{"compound": "AuRuF7", "space_group": "Pnma, No. 62", "method": "r2SCAN+rVV10", "remark": "the magnetic order is undecided", "maximum on-site magnetic moment [μ_B]": 1.52, "magnetization [T]": 0.17, "energy by which FM order is favored over the best competing order [meV per magnetic atom]": 0.0}
{"compound": "TiV5Ga2", "space_group": "R3m, No. 160", "method": "r2SCAN", "volume [Å3/atom]": 14}
{"compound": "Sr2BiFeO6", "space_group": "P2_1/m, No. 11", "method": "G0W0 from r2SCAN", "minimum spin-conserving direct band gap (r2SCAN+G0W0) [eV]": 2.08, "exchange splitting of the conduction band minimum from G0W0 on top of r2SCAN [eV]": 0.00, "r2SCAN+G0W0 band gap [eV]": 1.85, "exchange splitting of the valence band maximum from G₀W₀ on top of r²SCAN [eV]": 0.00}
{"compound": "Co9Al", "space_group": "P4/m, No. 83", "system": "compare: mixture", "method": "PBEsol against the same mixture relaxed again", "formation energy with respect to competing phases (PBEsol) [meV atom⁻¹]": 48}
{"compound": "LaCoHf2N4", "space_group": "P-3m1, No. 164", "method": "r2SCAN", "theoretical density [g cm⁻³]": 9.02, "energy above the convex hull of competing phases [meV atom⁻¹]": 208, "crystal binding energy relative to isolated atoms [eV/atom]": 6.41, "density of states at the Fermi level [per eV per atom]": 0.19}
{"compound": "Ni2FeF7", "space_group": "P2_1, No. 4", "method": "r2SCAN+U", "maximum on-site magnetic moment [μ_B]": 3.97, "magnetization [T]": 0.00, "energy by which FM order is favored over the best competing order [meV per magnetic atom]": -40}
{"compound": "Pd15P2(10-14)", "space_group": "R-3, No. 148", "method": "r2SCAN", "work function Φ [eV]": 4.9}
{"compound": "Ni2Sb2Te5", "space_group": "P-6m2, No. 187", "method": "r2SCAN+rVV10", "E_f [eV/atom]": -0.1}
{"compound": "ZrSi2N4", "space_group": "P6_1, No. 169", "method": "r2SCAN", "E_f [eV/atom]": -1.3}
{"compound": "Fe2CoNi", "space_group": "P4/mmm", "system": "double counting: fixed, bands: pbesol, kelvin: 600", "method": "PBEsol+DMFT at 600 K with a fixed double counting", "magnetic-ion contribution to the states at the poorer edge of the DMFT gap (0 if there is no gap or a wide band sets it) [%]": 0.00, "mean long-time local moment on iron in dynamical mean-field theory [μ_B]": 2.43}
{"compound": "Ti7Ge", "space_group": "Cm, No. 8", "method": "r2SCAN", "volume [Å3/atom]": 17}
{"compound": "Cs2BeMoO4", "space_group": "F-43m", "method": "r2SCAN", "maximum on-site magnetic moment [μ_B]": 0.91, "magnetization [T]": 0.00, "energy by which FM order is favored over the best competing order [meV per magnetic atom]": -7}
{"compound": "Fe6PdCuAl8", "space_group": "P4/mmm, No. 123", "method": "r2SCAN", "G [GPa]": 77, "Young's modulus E [GPa]": 195}
{"compound": "YWO4", "space_group": "Cmmm, No. 65", "method": "r2SCAN+U", "theoretical density [g cm⁻³]": 7.13, "energy above the convex hull of competing phases [meV atom⁻¹]": 74}
{"compound": "Mo2MnB4", "space_group": "Immm", "system": "(112) surface", "method": "r2SCAN", "work function Φ [eV]": 4.8}
{"compound": "Sr2Bi2NiMnGe2O12(001)", "space_group": "Cc, No. 9", "method": "r2SCAN", "remark": "may be polar", "surface formation energy [J m⁻²]": 0.9}
{"compound": "MoCoB", "space_group": "Pnma, No. 62", "method": "r2SCAN", "G [GPa]": 195, "Young's modulus E [GPa]": 489}
{"compound": "CoB", "space_group": "Pnma", "system": "(210) surface", "method": "PET-MAD, on structures that it relaxed and DFT didn't", "remark": "on (210), next to Co", "MLIP activation barrier E_a for dissociation of adsorbed H2 at MLIP-optimized geometries [eV]": 0.17, "energy of the H2 dissociation transition state, optimised and evaluated with a machine-learned interatomic potential [eV]": -0.42}
{"compound": "Mn2FeRu", "space_group": "I4/mmm, No. 139", "method": "r2SCAN", "E_f [eV/atom]": 0.0}
{"compound": "Sc2ZrSiP2S12", "space_group": "P-1, No. 2", "method": "r2SCAN+rVV10", "theoretical density [g cm⁻³]": 2.50, "crystal binding energy relative to isolated atoms [eV/atom]": 4.62}
{"compound": "AlMo2N5", "space_group": "P-1, No. 2", "method": "r2SCAN", "volume [Å3/atom]": 14}
{"compound": "SrPbLa2Ni2Ru2O12", "space_group": "P-1, No. 2", "method": "r2SCAN", "compression modulus [GPa]": 165}
{"compound": "orthorhombic La3Ni2O7", "space_group": "Cmcm, No. 63", "method": "HSE06", "volume [Å3/atom]": 13, "experiment": "volume = 12.56 Å³/atom (diffraction)"}
{"compound": "Zn2CrN3", "space_group": "Cmc2_1, No. 36", "method": "r2SCAN", "compression modulus [GPa]": 172}
{"compound": "Cu2GeO4", "space_group": "C2/m, No. 12", "method": "r2SCAN+U", "volume [Å3/atom]": 11}
{"compound": "Mn7OsIr2Ga2", "space_group": "I-4m2", "method": "r2SCAN", "maximum on-site magnetic moment [μ_B]": 3.75, "magnetization [T]": 0.25, "absolute DOS spin polarization at E_F [%]": 22, "energy by which FM order is favored over the best competing order [meV per magnetic atom]": -232}
{"compound": "Sr2Mg3ZnP4", "space_group": "P-3m1, No. 164", "method": "LAK", "net spin moment [μB per atom]": 0.0}
{"compound": "NaNiO2", "space_group": "P3121", "system": "(10-11) surface", "method": "r2SCAN", "remark": "may be polar", "surface formation energy [J m⁻²]": 0.9}
{"compound": "Cu2ZrO4", "space_group": "P-1, No. 2", "method": "r2SCAN", "volume [Å3/atom]": 11}
{"compound": "MnFe", "space_group": "P4/mmm, No. 123", "method": "LDA", "net magnetization μ₀M with unconstrained spin directions [T]": 0.61, "stabilisation of the most favourable collinear or non-collinear magnetic structure with respect to FM [meV per magnetic atom]": 206}
{"compound": "ZnNiSb2O5", "space_group": "P2_1/c, No. 14", "method": "r2SCAN+U+rVV10", "remark": "the magnetic order is undecided", "net spin moment [μB per atom]": 0.1}
{"compound": "Gd2Zn2O5", "space_group": "Pna2_1, No. 33", "method": "r2SCAN", "maximum on-site magnetic moment [μ_B]": 6.84, "magnetization [T]": 0.00, "energy by which FM order is favored over the best competing order [meV per magnetic atom]": -3}